DFT results

We ran PBE on γ′-tetracobalt nitride (+2.25% shear deformation between [001] and [110]) and found that its density of states within about 0.2 eV of the Fermi level is 1.324 states/eV per atom, its spin polarisation near the Fermi level is -80.91 %, its largest spin moment on one atom is 1.947 μB, its energy relative to the unstrained cell is 1.248 meV/atom and its shear stress is 1.758 GPa. As measured, Co4N (Pm-3m) has an ordered moment of 1.48 μB (film, for Co, 300 K, XMCD).
When WC-type molybdenum mononitride is calculated with LAK, the density of states within about 0.2 eV of the Fermi level is 0.516 states/eV per atom and the mean Fermi velocity is 6.630 10⁵ m/s.
When NbMoCo6 (space group P-6m2) (-0.75% uniaxial strain along [0001]) is calculated with LDA (VWN), the density of states within about 0.2 eV of the Fermi level is 1.049 states/eV per atom and the largest spin moment on one atom is 0.000 μB.
When AlAuMn2 (space group Pmmm, no. 47) (-1.5% biaxial strain parallel to (001)) is calculated with PBEsol, the density of states within about 0.2 eV of the Fermi level is 0.807 states/eV per atom, the mean Fermi velocity is 3.039 10⁵ m/s, the spin polarisation near the Fermi level is -43.74 %, the largest spin moment on one atom is 2.843 μB, the energy relative to the unstrained cell is 4.372 meV/atom and the mean in-plane stress, positive in tension is -3.215 GPa.
When HfPt4Si3 (space group Pm, no. 6) is calculated with WC, the density of states within about 0.2 eV of the Fermi level is 0.367 states/eV per atom.
We ran PBE on NiCoRuGe6 (space group P3m1, no. 156) (cell parameters taken from RuCoNiSi6) and found that its density of states within about 0.2 eV of the Fermi level is 0.339 states/eV per atom.
When Ni2PdPt (space group I4/mmm, no. 139) (cell parameters taken from CoPdNi2) is calculated with WC, the density of states within about 0.2 eV of the Fermi level is 1.441 states/eV per atom, the mean Fermi velocity is 2.850 10⁵ m/s, the spin polarisation near the Fermi level is -55.56 % and the largest spin moment on one atom is 0.706 μB.
When FeCo2Ni4Au (space group Pmm2) is calculated with r²SCAN, the density of states within about 0.2 eV of the Fermi level is 0.631 states/eV per atom, the spin polarisation near the Fermi level is -55.53 % and the largest spin moment on one atom is 3.005 μB.
We ran PBEsol on Co4YSrC4 (space group F222, no. 22) and found that its density of states within about 0.2 eV of the Fermi level is 0.678 states/eV per atom.
When AlGaNAs (space group P3m1, no. 156) (-2.4% biaxial strain parallel to (0001)) is calculated with r²SCAN, the density of states within about 0.2 eV of the Fermi level is 0.127 states/eV per atom.
When Ga2SrLi2 (space group I4/mmm, no. 139) is calculated with PBEsol, the density of states within about 0.2 eV of the Fermi level is 0.311 states/eV per atom.
When AlMo2 (space group I4/mmm, no. 139) is calculated with rVV10, the density of states within about 0.2 eV of the Fermi level is 0.821 states/eV per atom and the mean Fermi velocity is 3.320 10⁵ m/s.
We ran LDA on Ba2C (space group R-3m) (on the lattice of Ba2N) (remark: doubtful) and found that its density of states within about 0.2 eV of the Fermi level is 0.924 states/eV per atom.
We ran PBEsol on VScAs2 (space group R-3m, no. 166) (+1.6% biaxial strain parallel to (0001)) and found that its density of states within about 0.2 eV of the Fermi level is 0.943 states/eV per atom, its mean Fermi velocity is 2.138 10⁵ m/s, its spin polarisation near the Fermi level is 74.56 %, its largest spin moment on one atom is 1.635 μB, its energy relative to the unstrained cell is 4.130 meV/atom and its mean in-plane stress, positive in tension is 2.394 GPa.
When FeCo2Pt (space group Pmm2) (+0.8% uniaxial strain along [010]) is calculated with LDA (VWN), the density of states within about 0.2 eV of the Fermi level is 0.982 states/eV per atom, the spin polarisation near the Fermi level is -47.15 % and the largest spin moment on one atom is 2.677 μB.
When NbTiN2 (space group P4/mmm, no. 123) is calculated with PBEsol, the density of states within about 0.2 eV of the Fermi level is 0.441 states/eV per atom, the mean Fermi velocity is 8.044 10⁵ m/s and the energy relative to the C2/m structure is 13.61 meV/atom.
We ran PBE on Sn8CuAu (space group C222, no. 21) (-1.2% biaxial strain parallel to (100)) and found that its density of states within about 0.2 eV of the Fermi level is 0.427 states/eV per atom, its energy relative to the unstrained cell is 2.295 meV/atom and its mean in-plane stress, positive in tension is -1.246 GPa.
When NiAs-type chromium antimonide is calculated with PBE, the density of states within about 0.2 eV of the Fermi level is 0.505 states/eV per atom, the mean Fermi velocity is 4.975 10⁵ m/s, the spin polarisation near the Fermi level is 32.96 % and the largest spin moment on one atom is 3.323 μB. Experiment gives it an ordered moment of 2.7 μB (B8_1 (NiAs type), for Cr, given as 2S, below Neel point, neutron diffraction).
We ran PBEsol on Zn2AgMg (space group Fm-3m, no. 225) and found that its density of states within about 0.2 eV of the Fermi level is 0.238 states/eV per atom and its mean Fermi velocity is 12.65 10⁵ m/s.
When Ir3ZrB2 (space group P6/mmm, no. 191) is calculated with PBEsol, the density of states within about 0.2 eV of the Fermi level is 0.381 states/eV per atom.
We ran rSCAN on FeCoPd2 (space group Cmmm) and found that its density of states within about 0.2 eV of the Fermi level is 0.694 states/eV per atom, its mean Fermi velocity is 4.039 10⁵ m/s, its spin polarisation near the Fermi level is -62.47 % and its largest spin moment on one atom is 3.272 μB.
We ran LDA on NbTi3HfN5 (space group R3m, no. 160) (-0.5% biaxial strain parallel to (0001)) and found that its density of states within about 0.2 eV of the Fermi level is 0.393 states/eV per atom.
We ran PBEsol on Sn2Zn3Pt3 (space group Pm, no. 6) (+2.4% shear deformation between [010] and [100]) and found that its density of states within about 0.2 eV of the Fermi level is 0.323 states/eV per atom, its energy relative to the unstrained cell is 1.604 meV/atom and its shear stress is 1.270 GPa.
We ran PBEsol on Hf2Si (space group I4/mcm) and found that its density of states within about 0.2 eV of the Fermi level is 0.408 states/eV per atom, its Drude plasma energy (mean over directions) is 3.630 eV, its Drude plasma energy (in the basal plane) is 2.809 eV, its Drude plasma energy (along c) is 4.873 eV, its resistivity times mean free path, ρλ (mean over directions) is 18.80 10⁻¹⁶ Ω m² and its resistivity times mean free path, ρλ (in the basal plane) is 29.24 10⁻¹⁶ Ω m².
When Li2InCd (space group Fm-3m) is calculated with PBEsol (remark: doubtful), the density of states within about 0.2 eV of the Fermi level is 0.281 states/eV per atom and the mean Fermi velocity is 12.28 10⁵ m/s.
When Ga2AsBi (space group P-4m2, no. 115) (P = 0.5 GPa) is calculated with LDA (VWN), the density of states within about 0.2 eV of the Fermi level is 0.423 states/eV per atom and the mean Fermi velocity is 9.587 10⁵ m/s.
When palladium (Pd) is calculated with PBEsol, the density of states within about 0.2 eV of the Fermi level is 2.115 states/eV per atom and the mean Fermi velocity is 2.986 10⁵ m/s.
We ran SCAN on Pt2Ge (space group P63/mmc) and found that its density of states within about 0.2 eV of the Fermi level is 0.354 states/eV per atom.
We ran PBE on TiVO4 (space group I-4m2) (on the lattice of TiNbO4) and found that its density of states within about 0.2 eV of the Fermi level is 0.621 states/eV per atom, its spin polarisation near the Fermi level is 99.49 % and its largest spin moment on one atom is 0.838 μB.
We ran WC on NiPtFe (space group Imm2, no. 44) and found that its density of states within about 0.2 eV of the Fermi level is 0.815 states/eV per atom, its mean Fermi velocity is 3.480 10⁵ m/s, its spin polarisation near the Fermi level is -43.50 % and its largest spin moment on one atom is 2.882 μB.
We ran r²SCAN on Al2AgTi (space group P4/mmm, no. 123) (P = 6 GPa) and found that its density of states within about 0.2 eV of the Fermi level is 0.449 states/eV per atom and its mean Fermi velocity is 4.933 10⁵ m/s.
We ran r²SCAN on CrTiHfN3 (space group I4mm) and found that its density of states within about 0.2 eV of the Fermi level is 0.358 states/eV per atom, its spin polarisation near the Fermi level is 2.19 % and its largest spin moment on one atom is 2.764 μB.